Calculated properties

crystal; space group; system; method; remark; result; measured
P; -; sheet; r2SCAN; -; electron affinity χ 4.24 eV; -
Ga2 S1 Se1; No. 187; -1.2% (0001) biaxial strain; rev-vdW-DF2; -; average volume per atom 23.0 Å³/atom; -
Bi; -; 2D sheet; HSE06@PBE; -; calculated energy band gap 1.03 eV; -
Cd1 O2 Sn1; No. 129; 1 GPa; r2SCAN+rVV10; -; average volume per atom 15.5 Å³/atom; -
Co1 Ti1; No. 221; -; PBEsol; -; "lattice parameter a 2.936 Å; mass density 7.010 g/cm^3; mean NN distance 2.542 Å; minimum first-shell coordination distance d_min of Ti 2.542 Å; longest Ti–neighbour distance in the first coordination sphere 2.542 Å"; a = 2.995 Å (CsCl type)
B1 O4 V1; No. 82; 4 GPa; GW (G₀W₀@PBEsol); -; calculated lowest direct bandgap 5.362 eV; -
C2 Mo1 Si1 Ti2; No. 187; -; AM05; doubtful: the average over energy may be far from the value at the Fermi level itself, and can even change the other way; density of states within about 0.4 eV of the Fermi energy 0.426 states/eV per atom; -
Se; No. 152; +1% (0001) biaxial strain; HSE06; -; calculated energy band gap 1.21 eV; unstrained Se (P3121): band gap = 1.8 eV (298 K)
Al2 O5 Si1; No. 15; -; HSE06@PBE; -; calculated lowest direct bandgap 7.940 eV; Al2 O5 Si1 (Pnma): band gap = 9.1 eV (single crystal, XPS valence edge plus core-level electron energy loss onset)
Cu6Cr2O8BrCl; P4mm; -; PET-OMat-S (machine-learned potential); -; "Voigt–Reuss–Hill shear modulus 22.55 GPa; aggregate Young's modulus Y (VRH) 63.74 GPa; c11 153.8 GPa; c12 108.2 GPa; c13 103.3 GPa; c33 164.7 GPa"; -
FeV2NbO8; C2/m; -; PET-OMat-S (machine-learned potential); not the ground state; average volume per atom 11.0 Å³/atom; -
As1 Ga2 I1; No. 156; -; rVV10; -; average volume per atom 32.6 Å³/atom; -
Ge4 S1 Se1 Te2; No. 12; -; MACE-MPA-0 (machine-learned potential); -; "Voigt–Reuss–Hill shear modulus 32.54 GPa; aggregate Young's modulus Y (VRH) 81.82 GPa"; -
Ca3 Mn2 O7; No. 36; -; PBE+U; -; average volume per atom 11.6 Å³/atom; volume = 11.10 Å³/atom (298 K, diffraction)
Ga2AlAs3; I-4m2; -; PBEsol; -; bulk modulus K 71 GPa; -
FeCoPtNi; Pmmm; +0.75% uniaxial strain along [010]; PBEsol; -; magnetic moment per atom 1.40 μB/atom; unstrained Fe0.25Co0.25Ni0.25Pt0.25 (alloy, Fm-3m): saturation moment per atom = 1.456 μB (50 K, isothermal magnetization curve)
Ge1 O4 Si1; No. 65; in the unit cell of SnSiO4; r2SCAN; -; calculated lowest direct bandgap 1.410 eV; -
C1 N1 Nb1 Ta1; No. 156; -; optB88-vdW; -; density of states within about 0.2 eV of the Fermi energy 0.619 states/eV per atom; -
Nb1 O4 Ru1; No. 65; [100] axis strained by +1.6%, remaining dimensions unchanged; HSEsol; -; maximum atom-resolved spin moment 0.734 μ_B; -
Sb1 Te4 V1; No. 187; -; LDA; doubtful: it includes the strain energy of another functional's geometry; E_form -0.06 eV/atom; -
Ca1 O2 Zn1; No. 156; +1% (0001) biaxial strain; PET-OMat-S (machine-learned potential); -; average volume per atom 12.2 Å³/atom; -
GaAl2P3; Cm; +4.5% uniaxial strain along [001]; GFN1-xTB (tight binding); -; "strain energy 16.94 meV atom⁻¹; longitudinal stress in uniaxial tension (+) or compression (−) 5.391 GPa"; -
Cl1 Cu4 I3; No. 8; -; PET-MAD-S 1.6 (machine-learned potential); without LO-TO splitting; maximum zone-center phonon frequency (no LO-TO splitting) 207 cm⁻¹; -
Ce2HfO6; P-3m1; -; PBE; doubtful; effective mass of electrons 4.43 m_0; -